formula & space group & case & measured & theory & result \\
\hline
ZrIrGa$_{5}$ & P4/mmm, no. 123 & neutral $\mathrm{Va_{Ir}}$, calculated in a cell of 28 atoms & - & mBEEF & density of states within about 0.4 eV of the Fermi energy 0.349 states/eV per atom \\
Co3Ga3Ge & R-3m & neutral Ge vacancy, 28-atom cell & - & DFT-r2SCAN & density of states within about 0.4 eV of the Fermi energy 0.423 states/eV per atom; spin polarization P close to the Fermi level 14.66 %; total magnetic moment per cell 5.241 Bohr magnetons; maximum spin magnetic moment on a single atom 0.507 Bohr magnetons \\
Hf$_{2}$Zr$_{2}$Se$_{4}$Te$_{3}$S & Cm, no. 8 & - & - & vdW-DF-cx & density of states within about 0.4 eV of the Fermi energy 0.217 states/eV per atom \\
Ti$_{4}$Nb$_{3}$VN$_{8}$ & Cm, no. 8 & $\mathrm{Mo_{Ti}}$ (site 3 of 4), 1 in every 12 substituted & - & DFT-PBEsol & density of states within about 0.4 eV of the Fermi energy 0.462 states/eV per atom \\
Y$_{2}$NiZn & Fm$\bar{3}$m, no. 225 & $\mathrm{Cu_{Ni}}$, 1 in every 8 substituted & - & DFT-HSE06 & density of states within about 0.4 eV of the Fermi energy 0.545 states/eV per atom \\
La2Ni & C2/m & neutral O interstitial, 30-atom cell & - & DFT-PBEsol & density of states within about 0.4 eV of the Fermi energy 1.130 states/eV per atom \\
Hf6PtSn & Pm-3 & - & - & SCAN+rVV10 & density of states within about 0.4 eV of the Fermi energy 0.884 states/eV per atom \\
Sr$_{2}$Zn$_{4}$AlGe$_{3}$ & P$\bar{4}$m2, no. 115 & neutral $\mathrm{Va_{Sr}}$, calculated in a cell of 30 atoms & - & DFT-HSE06 & density of states within about 0.4 eV of the Fermi energy 0.210 states/eV per atom \\
iron(II,III) sulfide (Fe$_{3}$S$_{4}$) & C2/m, no. 12 & - & Fe3S4 (Fd-3m): ordered moment 3 μB (for Fe, 10 K, neutron powder diffraction) & PBEsol+SOC & density of states within about 0.4 eV of the Fermi energy 0.843 states/eV per atom; maximum spin magnetic moment on a single atom 1.161 Bohr magnetons; maximum absolute local orbital moment 0.024 Bohr magnetons \\
MgScAu4Zn2 & R-3m & neutral Au-on-Mg antisite, 32-atom cell & - & optB88-vdW & density of states within about 0.4 eV of the Fermi energy 0.364 states/eV per atom \\
NaBaTa$_{2}$O$_{6}$ & Cmmm, no. 65 & neutral $\mathrm{Va_{O}}$ (site 2 of 2), calculated in a cell of 30 atoms & - & HISS & density of states within about 0.4 eV of the Fermi energy 0.186 states/eV per atom \\
Y2RuCoSi2 & P-4m2 & neutral Y vacancy, 24-atom cell & - & WC & density of states within about 0.4 eV of the Fermi energy 0.628 states/eV per atom \\